First-principles data

α-CaH2; HSE; theoretical smallest direct gap: 4.915 eV
WMoS4, sheet; GGA-PBE; theoretical smallest direct gap: 1.702 eV
BaZrO2 (R3m), uniaxial strain ∥ [0001]: -3%, transverse dimensions constant; LAK; theoretical smallest direct gap: 0.432 eV
B3P2As (I-4m2), -0.5% [100] uniaxial strain; HSE06@PBE; theoretical smallest direct gap: 1.828 eV
RbMgHBr2 (Pmmm); PBEsol0; theoretical smallest direct gap: 5.950 eV
Mg2AsI (R3m); optB88-vdW; theoretical smallest direct gap: 0.857 eV
Y2InGaO6 (P-6m2); GGA-PBEsol; theoretical smallest direct gap: 2.613 eV
Ba2TiPbO6 (P4/mmm), P = 15 GPa; GGA-PBE (remark: doubtful); theoretical smallest direct gap: 1.042 eV
SnBi2Te4, nanosheet, keeping the GeBi2Te4 lattice; GGA-PBEsol; theoretical smallest direct gap: 0.921 eV
YInF6 (P4/mmm), +1.5% biaxial strain in the (110) plane; HSE06@PBE; theoretical smallest direct gap: 7.094 eV
ordered ZnSn0.5Si0.5O3 (R3), (0001) biaxial strain, ε = +2.4%; HSE06@PBE; theoretical smallest direct gap: 3.918 eV
HfSe2 (P42/nmc); revPBE (remark: doubtful: the gap is so narrow that the bands may be crossed or inverted); theoretical smallest direct gap: 0.194 eV; vs measured: HfSe2 (1T, P-3m1): smallest direct gap 2.02 eV (reflectivity)
wurtzite GaP, +0.5% [1-100] uniaxial strain; GGA-PBEsol; theoretical smallest direct gap: 1.246 eV; vs measured: GaP (wurtzite, P63mc): band gap 2.13 eV (nanostructure, 4 K)
InSbSe2Te (R3m), (0001) biaxial strain, ε = +2%; HSE06@PBE (remark: doubtful: the step to a band edge, which was taken from another method's bands, may not hold here); theoretical smallest direct gap: 0.390 eV
ordered Ge1.5Si1.5N4 (P-6); HSE; theoretical smallest direct gap: 4.765 eV
Ga5InN6 (R3); GGA-PBEsol; theoretical smallest direct gap: 1.345 eV
Li2W2O7 (P-1), +2% biaxial strain in the (001) plane; HSE06@PBE; theoretical smallest direct gap: 5.411 eV; vs measured: unstrained Li2W2O7 (P-1): optical gap 4.03 eV (powder, absorption onset in UV-Vis diffuse reflectance)
Ge7SeTe6 (R3); HSE06@PBE; theoretical smallest direct gap: 1.098 eV
ordered Hf0.5Zr0.5S2 (I-4m2); GGA-PBEsol; theoretical smallest direct gap: 0.621 eV
CsTaS3 (P63mc), (0001) biaxial strain, ε = +1%; r²SCAN; theoretical smallest direct gap: 0.699 eV
InGa3Al2As6 (P3m1), (11-20) biaxial strain, ε = -1%; r²SCAN; theoretical smallest direct gap: 0.694 eV
Pb2ZrSnO6 (Pmm2), (010) biaxial strain, ε = +1.2%; GLLB-SC; theoretical smallest direct gap: 4.096 eV
ordered Si0.5Ge0.5 (P-3m1), -3% [0001] uniaxial strain; B3LYP; theoretical smallest direct gap: 1.368 eV
In2AlAs2Sb (Imm2); WC (remark: doubtful: the gap is so narrow that the bands may be crossed or inverted); theoretical smallest direct gap: 0.073 eV
ordered Mg0.5Zn0.5O (P3m1); PBE+D3(BJ); theoretical smallest direct gap: 1.827 eV; vs measured: Mg0.5Zn0.5O (alloy, P63mc): band gap 4.5 eV (film)
Hg3Zn2CdS3Se3 (P31m); HSE06@PBE; theoretical smallest direct gap: 1.081 eV
rock salt BN; HSE; theoretical smallest direct gap: 7.258 eV; vs measured: BN (hexagonal (h-BN), P63/mmc): smallest direct gap 6.4 eV (film, 300 K, photocurrent spectroscopy)
pyrite-type MgTe2; HSE06@PBE; theoretical smallest direct gap: 1.710 eV
YScIn2N4 (Pm); r²SCAN; theoretical smallest direct gap: 1.611 eV
α-SnSe, +0.75% [010] uniaxial strain; GW (G0W0 from PBE); theoretical smallest direct gap: 0.976 eV; vs measured: unstrained SnSe (orthorhombic layered, Pnma): smallest direct gap 1.06 eV (single crystal, 300 K, spectroscopic ellipsometry)
GeSb2Te4, sheet; HSE; theoretical smallest direct gap: 0.739 eV
Rb4CdAsP (R3m), keeping the K4CdAsP lattice; r²SCAN; theoretical smallest direct gap: 1.290 eV